First-principles data

Within SCAN, cubic RbPN₂ (space group Fd-3m) is found to have a calculated smallest direct gap of 3.543 eV.

Sn2Si7Ge (space group Cm) was studied in PET-OMAD-S (machine-learned potential), where its volume equals 22.8 Å³/atom.

tetragonal CsCd₄As₃ (space group P4/mmm) was studied in r²SCAN, where its density equals 5.964 g/cm³, its mean distance to the nearest neighbour equals 2.880 Å, its lattice constant a equals 4.536 Å, its lattice constant c equals 10.93 Å and its mean distance from the Cd site to its 9 nearest neighbours equals 3.061 Å. Measurements on CsCd4As3 (P4/mmm) find a = 4.499, c = 10.787 Å (200 K, diffraction).

Within PET-OMat-S (machine-learned potential), tetragonal RuRh₂Pt (space group I-4m2) (+1% uniaxial strain along [001]) (remark: without LO-TO splitting) is found to have a top optical phonon of 199 cm-1.